crystal  space group  system  functional  remark  result  experiment
perovskite gadolinium scandium oxide  -  r²SCAN-relaxed geometry  r2SCANh  -  calculated band gap 5.83 eV  -
stannite copper cadmium tin selenide  -  -  HSE06, corrected for spin-orbit coupling  -  calculated smallest valence-to-conduction band separation at the same k-point 0.62 eV  band gap 0.96 eV
calcite-type cadmium(II) carbonate  -  -  PBE0  -  enthalpy of formation -1.43 eV per atom  formation enthalpy -750.6 kJ/mol (otavite, 298 K)
Dy4GaSbS9  Aea2  -  BLYP  4f levels left out  calculated band gap 2.20 eV  band gap 2.58 eV (orthorhombic)
GdScS₃  Pnma, no. 62  -  PBE+D3  -  lattice constant a 7.023 Å; lattice constant b 9.388 Å; c-axis lattice parameter 6.313 Å  a = 7.036, b = 9.457, c = 6.383 Å (diffraction, on the paper's own axes)
LaRh  Cmcm, no. 63  -  optB86b-vdW  -  enthalpy of formation -0.72 eV per atom  formation enthalpy -113 kJ/mol (298 K, high temperature calorimetry)
demicheleite-(Cl) (bismuth thiochloride)  -  -  HSEsol  -  enthalpy of formation -0.70 eV per atom  formation enthalpy -208 kJ/mol (give or take 0.023, at 298 K, from decomposition pressures)
strontium dinitrate  Pa3̄, no. 205  -  vdW-DF2  -  enthalpy of formation -1.13 eV per atom  formation enthalpy -975.6 kJ/mol (298 K)
RbSn2Br5  I4/mcm  -  PBE  -  enthalpy of formation -1.05 eV per atom  -
CsErZnTe₃  Cmcm, no. 63  -  r2SCAN+D3  4f levels left out  calculated smallest valence-to-conduction band separation at the same k-point 1.74 eV  band gap 2.12 eV (orthorhombic, approximate)
zinc-blende indium monophosphide  -  -  r2SCAN+D4  -  enthalpy of formation -0.37 eV per atom  formation enthalpy -88.7 kJ/mol (298 K)
trigonal trimagnesium dibismuthide  -  -  optB88-vdW  -  elastic stiffness constant C33 69.4 GPa; elastic stiffness constant C44 12.5 GPa; elastic stiffness constant C66 15.0 GPa  -
beta-K3AlF6  I4/m  -  BEEF-vdW  -  average volume per atom 16.5 Å³/atom  -
Ruddlesden-Popper distrontium titanate  -  -  r2SCAN  -  average volume per atom 13.6 Å³/atom  volume 13.58 Å³/atom (diffraction)
zinc-blende aluminium nitride  -  -  vdW-DF3-opt2  -  enthalpy of formation -1.57 eV per atom  AlN (hexagonal, P63mc): formation enthalpy -318.6 kJ/mol
rock-salt argentous fluoride  -  -  optB88-vdW  the same as without the splitting, since it is a metal in optB88-vdW  top Γ-point phonon frequency ν_max with the long-range dipole-dipole (LO-TO) correction 182 cm⁻¹  zone-centre LO phonon 9.6 THz (NaCl structure)